DFT results

Compound; Symmetry; System; Functional; Remark; Result; observed
Mo2S3Se; Pmn2_1; +1.5% (010) biaxial strain; GFN1-xTB (tight binding); doubtful: it relaxed to a cell whose proportions differ from the given one's by over 8%; calculated Eg 0.5 eV; Mo2S3Se (alloy, P63/mmc): optical gap = 1.79 eV (1 layer, photoluminescence)
K4V5O12; P-3m1; -; PBE+U; -; calculated lowest unoccupied minus highest occupied band energy on the Brillouin-zone sampling grid (can exceed the band gap, 0 if smaller than 0.1 eV) 0.25 eV; -
Cs2Au2Zr2PN3; Fmm2; -; PBEsol; -; formation energy per atom -0.5 eV per atom; -
SnGeSi4O12; C2; -; revPBE+D3; -; calculated Eg 3.7 eV; -
CsLiI2; P-3m1; -; PBEsol; -; K0 15 GPa; -
Lu2ScGa9; P-3m1; -; PET-MAD-S 1.6 (machine-learned potential); -; "isotropic shear modulus μ (Hill approximation) 52.99 GPa; Hill-averaged Young's modulus 128.0 GPa; elastic stiffness constant C11 143.9 GPa; elastic stiffness constant C12 37.37 GPa; elastic stiffness constant C13 38.15 GPa; elastic stiffness constant C33 142.6 GPa"; -
RuPBr; P-6m2; at 1 GPa; r2SCAN; -; total magnetic moment per atom 0.6 Bohr magnetons per atom; -
delafossite PdCoO2; R-3m; -; PBE; doubtful; DOS near EF (about ±0.2 eV) 0.206 states/eV per atom; -
MgSr2TeO6; Fm-3m; cell parameters taken from MgBa2TeO6; HSE06; -; calculated Eg 3.8 eV; -
GeSi2O6; C222; -; HSE06@PBE; -; calculated smallest direct gap 6.768 eV; -
CoCu; P6_3/mmc; -; SevenNet-l3i5 (machine-learned potential); -; formation energy per atom 0.1 eV per atom; -
W4CoNi; R-3m; at p = 3 GPa; PBEsol; -; "DOS near EF (about ±0.2 eV) 1.087 states/eV per atom; degree of spin polarisation around EF -4.23 %; largest local spin magnetic moment μ_spin 0.604 μB"; -
Ta2Nb3N5; P-6m2; -0.75% (0001) biaxial strain; PBE; -; softest optical mode frequency at q = 0 (negative if unstable) 90.77 cm-1; -
CsSnI2Br perovskite; P4/mmm; -; MACE-MPA-0 (machine-learned potential); -; formation energy per atom -1.2 eV per atom; -
zinc-blende cadmium telluride; F-43m; cell parameters taken from HgTe; PBE; -; hole effective mass mh* harmonically averaged over directions 0.151 m_e; unstrained CdTe (F-43m): hole mass = 0.72 mₑ (of the heavy hole)
Hf3ZrSe8; -; nanosheet, biaxially strained in plane by +2.25%; PBE; -; "strain energy 9.907 meV per atom; average in-plane stress (tensile positive) 1.667 N/m"; -
Pb2SeSO6; Pm; -1% (010) biaxial strain; PBEsol; -; "unit-cell parameter a 4.456 angstrom; cell length b 5.443 angstrom; c 6.375 angstrom; volumetric mass density 6.958 g cm⁻³; average nearest-neighbour interatomic distance 1.811 angstrom; shortest center-to-vertex distance in the Pb coordination polyhedron 2.530 angstrom"; -
Co2Pt5RuSi8; Cm; -; MACE-MPA-0 (machine-learned potential); -; volume per atom 14 Å³/atom; -
Pb4Zn2SeTe5; Pm; -; PBE; doubtful; hole effective mass mh* harmonically averaged over directions 0.534 m_e; -
Cu2AlB2; Cmmm; -; SevenNet-l3i5 (machine-learned potential); -; softest optical mode frequency at q = 0 (negative if unstable) 52.71 cm-1; -
magnesium germanium nitride; P3m1; -; PBE+D3; doubtful: it includes the strain energy of another functional's geometry; formation energy per atom -0.6 eV per atom; -
Pb2BiTaO6; I4/m; -; SevenNet-l3i5 (machine-learned potential); without LO-TO splitting; top zone-centre optical mode 727 cm-1; -
Ta2NbVC3; R3m; at p = 10 GPa; MACE-MPA-0 (machine-learned potential); -; volume per atom 11 Å³/atom; -
Mg5CuO6; Cm; -; PBEsol; -; "volumetric mass density 3.525 g cm⁻³; average nearest-neighbour interatomic distance 2.014 angstrom; unit-cell parameter a 10.23 angstrom; cell length b 3.551 angstrom; c 7.293 angstrom; β (conventional cell) 91.56 deg"; -
aluminum monoselenide; -; nanosheet, uniaxial strain of -0.75% parallel to the shortest primitive vector; PBEsol+D3(BJ); -; calculated Eg 1.6 eV; -
AgCuAs2S2; Pmc21; -0.8% uniaxial strain along [100]; PET-OMAD-S (machine-learned potential); -; volume per atom 21 Å³/atom; -
Ge2SSe; -; nanosheet; PBE; doubtful; electron effective mass 0.20 m_e; -
RbKAu6S4; Cm; -; PBEsol+D3(BJ); doubtful: it includes the strain energy of another functional's geometry; formation energy per atom -0.2 eV per atom; -
KBiTi2O6; Fm-3m; -; SevenNet-0 (machine-learned potential); -; volume per atom 12 Å³/atom; -
ZrWN2; P-6; -; PBEsol; -; DOS near EF (about ±0.4 eV) 0.167 states/eV per atom; -
ScGe2SbTe5; P3m1; at 0.5 GPa; PBE; -; calculated smallest direct gap 0.385 eV; -
MgB2SnO6; R-3; -; r2SCAN; -; low-frequency dielectric constant 8; -